With r2SCAN meta-GGA, we obtain for KNa₂P (No. 59) a volume of 28.0 Å³ per atom.
With r2SCAN meta-GGA, we obtain for a SrV₂O₆(010) slab (No. 12) (5.4 Å film) an electron affinity of 4.26 eV.
With PET-OMat-S (machine-learned potential), we obtain for IrNi5Zn6 (Cmmm) (remark: without LO-TO splitting) a highest zone-center phonon of 262 cm⁻¹.
With MACE-MPA-0+D3(BJ) (machine-learned potential), we obtain for a neutral S vacancy (site 5 of 5) in Cd5Zn3S7Te (Cm) (32-atom cell, from the pure elements) a formation energy of 2.89 eV.
With DFT (PBEsol), we obtain for a Ruddlesden-Popper Sr₂TiO₄(100) slab (7.7 Å film) a surface energy of 1.02 J/m².
Calculations on a RbSbTe₂(112̄0) slab (No. 160) (6.7 Å film) with HSE06 hybrid DFT yield an electron affinity of 3.17 eV.
Calculations on cadmium replacing silver (Cd(Ag)) in SrMg₄AgZn₂ (No. 166) (1 in 4) with MS-B86bl yield a density of states within about 0.4 eV of the Fermi level of 0.408 states/eV per atom.
Calculations on the (100) surface of Y2Zn2Al (P4/mbm) (10.4 Å film) with HSE12 yield a density of states within about 0.2 eV of the Fermi level of 0.700 states/eV per atom.
Experiment gives Zr0.5Ti0.5O2 (alloy, Pbcn) a band gap of 3.65 eV (diffuse reflectance at room temperature). Calculations on ordered Zr₀.₅Ti₀.₅O₂ (No. 113) with rSCAN yield a calculated band gap of 2.74 eV.
With r2SCAN meta-GGA, we obtain for a neutral C vacancy in Ca2NiC2 (P-3m1) (30-atom cell, from the pure elements) (remark: doubtful) a formation energy of 1.80 eV.
With DFT (PBEsol), we obtain for ScZr9Al2 (P4/mmm) a density of states within about 0.4 eV of the Fermi level of 1.079 states/eV per atom.
Calculations on a neutral Sc vacancy (site 2 of 3) in YSc5N6 (P4/mmm) (48-atom cell) with AM05 yield a net spin moment of the cell of 0.993 μB and a largest spin moment on one atom of 0.133 μB.
Calculations on a HfAsP(100) slab (No. 129) (10.7 Å film) with HSE06 hybrid DFT (remark: doubtful) yield a density of states within about 0.2 eV of the Fermi level of 0.283 states/eV per atom.
Calculations on a Sn₃Se₄(001) slab (No. 12) (18.6 Å film) with TM yield a work function of 4.94 eV.
Calculations on lithium replacing cobalt (Li(Co)) in L12 TiCo₃ (1 in 24) with DFT (PBEsol) yield a substitution energy of 0.93 eV.
Calculations on CoRhAs2 (P21/m) with OFR2 yield a density of states within about 0.2 eV of the Fermi level of 0.622 states/eV per atom.